Calculated properties

Crystal  Symmetry  Theory  Atomic volume [Å^3/atom]  experiment
IrSr<sub>2</sub>Ba<sub>2</sub>S<sub>6</sub>  No. 155  r²SCAN  25.6  -
GaHg<sub>2</sub>AgSe<sub>4</sub>  No. 40  r²SCAN  27.2  -
InTlCo<sub>3</sub>O<sub>8</sub>  No. 8  PBEsol  10.7  -
Rh2Co5RuNi4  Cm  r²SCAN  11.6  -
MoTa<sub>2</sub>ZrSi<sub>2</sub>  No. 42  PBEsol  16.1  -
Ag<sub>2</sub>Au<sub>5</sub>  No. 15  r²SCAN  17.5  -
OsWMoTe<sub>4</sub>  No. 2  PBEsol  24.7  -
ZrTa5C6  Cmmm  PET-MAD-S 1.6 (machine-learned potential)  11.4  -
Cs4SSe  R-3m  mBEEF  49.1  -
holmium nickel borocarbide  No. 139  SevenNet-0 (machine-learned potential)  10.8  -
SiP  R3m  r²SCAN+D3(BJ)  20.3  SiP (Cmc21): volume = 20.64 Å³/atom (293 K, diffraction)
GaLa<sub>2</sub>Si<sub>5</sub>  No. 38  HSE06  20.0  -
Au<sub>3</sub>Ag<sub>5</sub>Ti<sub>6</sub>  No. 38  PBEsol  16.4  -
Ga<sub>2</sub>Au<sub>8</sub>Sb  No. 12  LDA  17.4  -
MoPt3Cu2  P4/mmm  EAM (force field)  13.8  -
Ni<sub>2</sub>CuPt<sub>6</sub>WMo<sub>2</sub>  No. 65  EAM (force field)  14.4  -